First-principles data

[r²SCAN] intermetallic Sr2AgIn4Al3 in P-4m2: reflectance at 450 nm = 62 %, reflectance at 550 nm = 61 %, reflectance at 633 nm = 56 %, reflectance at 650 nm = 56 %
[r²SCAN] Y3ScC2S2 in P3m1: r2SCAN band gap before spin-orbit correction = 0.26 eV
[r²SCAN] vanadium(III) sulfide in P21/c: d(log moment)/d(log volume) = 0.92, bulk modulus = 69.3 GPa
[r²SCAN] Na6Cl5F in C2/m: mean atoms-in-molecules (AIM) basin volume for Na = 9.0 Å^3, mean atoms-in-molecules (AIM) basin volume for Cl = 33.8 Å^3, mean atoms-in-molecules (AIM) basin volume for F = 21.7 Å^3
[r²SCAN] intermetallic SrMg3In9 in C2/m: orbital-resolved DOS at EF for Sr 4d (eV⁻¹ per Sr atom) = 0.33, orbital-resolved DOS at EF for In 5s (eV⁻¹ per In atom) = 0.13, orbital-resolved DOS at EF for In 5p (eV⁻¹ per In atom) = 0.33
[r²SCAN+rVV10 shifted to the HSE06 gap] C3H5N5 in P21/c: n (λ = 589 nm, E at 18° to a) = 1.56, refractive index along the b axis at 589 nm = 1.81, n at 589 nm along the indicatrix axis 39° from the crystallographic c axis = 1.82
[r²SCAN+U] Ca2TaWO6 in R3: energy above the convex hull = 92 meV per atom, mass per unit volume = 7.20 g/cm^3
[r²SCAN] W2Ir3Ga in P4/mmm: orbital-resolved DOS at EF for W 5d (eV⁻¹ per W atom) = 0.46, orbital-resolved DOS at EF for Ir 5d (eV⁻¹ per Ir atom) = 0.22, orbital-resolved DOS at EF for Ga 4s (eV⁻¹ per Ga atom) = 0.006, orbital-resolved DOS at EF for Ga 4p (eV⁻¹ per Ga atom) = 0.097
[r²SCAN+U+rVV10] cobalt manganese oxide (CoMn3O8) in R-3m: Co 3d electron count per atom (filled states) = 6.9, normalized first moment of the occupied Co 3d projected density of states about the VBM = -3.63 eV, Mn 3d electron count per atom (filled states) = 4.8, normalized first moment of the occupied Mn 3d projected density of states about the VBM = -3.80 eV, O 2p electron count per atom (filled states) = 4.8, normalized first moment of the occupied O 2p projected density of states about the VBM = -2.86 eV
[HSE] vanadium pentoxide in P21/c: theoretical smallest valence-to-conduction band separation at the same k-point = 3.61 eV, bandgap calculated with spin–orbit coupling (SOC) = 3.59 eV; vs measured: V2O5 (Pmmn): smallest direct gap 2.3 eV (powder, diffuse reflectance); V2O5 (layered bulk V2O5, Pmmn): optical gap 2.35 eV (optical measurement from earlier literature)
[r²SCAN] CaZrGeO5 in C2/c: splitting of the top two valence bands = 0.06 eV
[r²SCAN] manganese titanium sulfide (Mn3TiS6) in R3: 15 component of the elastic stiffness tensor in Voigt notation = 2.2 GPa
[r²SCAN] Na6P4O10·4H2O in P-1: mean atoms-in-molecules (AIM) basin volume for Na = 8.9 Å^3, mean atoms-in-molecules (AIM) basin volume for H = 1.9 Å^3, mean atoms-in-molecules (AIM) basin volume for P = 7.1 Å^3, mean atoms-in-molecules (AIM) basin volume for O = 18.6 Å^3
[r²SCAN+U] thallium magnesium vanadium fluoride (Tl2MgVF6) in Fm-3m: F 2p electron count per atom (filled states) = 5.7, normalized first moment of the occupied F 2p projected density of states about the VBM = -5.78 eV
[r²SCAN+rVV10] CuInPoSe in I212121: wavelength of the reflectance dip = 470 nm, reflectivity at the dip = 29 %
[r²SCAN+rVV10] potassium gallium aluminum bromide (KGaAl2Br8) in R-3: size of the Ga NMR quadrupolar coupling CQ = 0.530 MHz, highest-frequency Ga NQR line = 0.265 MHz, main component Vzz of the EFG tensor at Al = -0.27 ×10²¹ V/m², η of the EFG at Al = 0.00, size of the Al NMR quadrupolar coupling CQ = 0.948 MHz, highest-frequency Al NQR line = 0.284 MHz